First-principles data

Within r2SCAN+rVV10, an orthorhombic Ba<sub>2</sub>CuO<sub>3</sub>(100) slab (No. 71) is found to have a surface energy of 0.61 J/m2.

hexagonal ScNb<sub>3</sub>O<sub>6</sub> (No. 182) was studied in r²SCAN, where its electronic permittivity by r2SCAN equals 9.30.

Within r2SCAN, from the Fermi surface, trigonal Fe<sub>2</sub>Co<sub>3</sub>Ga (No. 164) is found to have a mean plasma frequency of 5.38 eV.

Within r²SCAN, tetragonal Ba<sub>2</sub>SrTi<sub>2</sub>O<sub>7</sub> (No. 129) is found to have a formation energy of -3.35 eV/atom.

an orthorhombic K<sub>2</sub>WO<sub>3</sub>(001) slab (No. 71) was studied in r2SCAN+rVV10, where its work function equals 0.98 eV.

Within r²SCAN, the neutral point defect V<sub>N</sub> in hexagonal LiMo<sub>2</sub>N<sub>3</sub> (No. 182) (N-rich conditions) is found to have a formation energy of 3.17 eV.

Within r²SCAN, YScRu2 (Fm-3m) is found to have a volume of 17.8 Å³/atom.

Within HSE06, hexagonal Ca<sub>10</sub>O(AsO<sub>4</sub>)<sub>6</sub> (No. 174) is found to have a theoretical band gap of 3.86 eV.

trigonal GeSi<sub>13</sub>C<sub>14</sub> (No. 143) was studied in r2SCAN+rVV10, where its formation energy equals -0.27 eV/atom.

tetragonal copper(II) aluminate (No. 141) was studied in r2SCAN+U+rVV10, where its formation energy equals -2.62 eV/atom. When CuAl2O4 (Fd-3m) is measured, the formation enthalpy is -1824 kJ/mol (powder, DSC of the reaction with CO).

Within r²SCAN, cubic Mo<sub>2</sub>Zn<sub>3</sub>Ga (No. 213) is found to have a volume of 13.8 Å³/atom.

The neutral point defect V<sub>Cu</sub> in tetragonal Mg<sub>2</sub>RhCuSb<sub>2</sub> (No. 115) was studied in r²SCAN, where its change of the net moment by a vacancy equals 0.00 μB.